Cr4Pt3Ge (space group I4/mmm) | DFT-PBE | computed band-gap energy 0.00 eV
FeAsO4 (space group C222_1, No. 20) | r²SCAN+U | formation energy from the elements -1.50 eV/atom; vs experiment: FeAsO4 (P21/c): formation enthalpy = -899 kJ/mol (298.15 K, calorimetry)